At the revPBE level, Hf₂ZrTiO₈ in I4̄2m (+3% (001) biaxial strain) shows a theoretical Eg^dir of 3.207 eV. According to GLLB-SC, AlBN₂ in P6̄2m has a theoretical Eg^dir of 5.358 eV. At the LDA level, InGaSeTe in Cm (remark: doubtful: the gap is so narrow that the bands may be crossed or inverted) shows a theoretical Eg^dir of 0.056 eV. At the HSE06@PBE level, ordered Mg₀.₅Zn₀.₅O in C2/m shows a theoretical Eg^dir of 4.225 eV. In the lab, Mg0.5Zn0.5O (alloy, P63mc) shows a band gap of 4.5 eV (film). According to HSE06@PBE, BaH2 in Pnma has a theoretical Eg^dir of 4.380 eV. According to AM05, ScAgBr₄ in P2/m has a theoretical Eg^dir of 1.329 eV. According to PBE, Ag₂InScO₄ in P3̄m1 has a theoretical Eg^dir of 1.466 eV. At the HSE06@PBE level, KYSn2O6 in Fm-3m shows a theoretical Eg^dir of 3.475 eV. At the HSEsol level, Sc₂InN₃ in P3̄m1 (+3% biaxial strain parallel to (0001), zero out-of-plane strain) shows a theoretical Eg^dir of 3.408 eV. At the LDA level, a free-standing 2D crystal of ordered ZnSe₀.₇₅Te₀.₂₅ shows a theoretical Eg^dir of 1.542 eV. At the HSE03 level, a free-standing 2D crystal of ordered PbSe₀.₅Te₀.₅ shows a theoretical Eg^dir of 1.241 eV. At the r²SCANh level, ZrS₂ in P2₁/c shows a theoretical Eg^dir of 1.739 eV.